DFT results

Zr2CoZn (P4/mmm) by r2SCAN meta-GGA -> electrons per atom (filled shells, Zr 4d) 3.4, band centre from the Fermi level (filled shells, Zr 4d) -1.87 eV, electrons per atom (filled shells, Co 3d) 7.7, band centre from the Fermi level (filled shells, Co 3d) -2.38 eV, electrons per atom (filled shells, Zn 3d) 9.9, band centre from the Fermi level (filled shells, Zn 3d) -7.21 eV
Ag2SiSe3 (Cc) by r2SCAN+rVV10 -> electron density of states mass 0.23 m_e, effective density of conduction states at 300 K 2.7e+18 per cm³, distance to the next conduction band 1.18 eV, hole mass 1.9 m_e, hole density of states mass 3.6 m_e, effective density of valence states at 300 K 1.7e+20 per cm³
Ca3Ni2Ge8 (Cmmm) by r2SCAN meta-GGA -> colour CIELAB (L*) 80, colour CIELAB (a*) 1, colour CIELAB (b*) 0.00, colour CIELAB (C*) 1
Dy2Co3Si5 (C2/c) by r2SCAN meta-GGA -> volume 15 Å³/atom; vs experiment: volume = 14.69 Å³/atom (diffraction)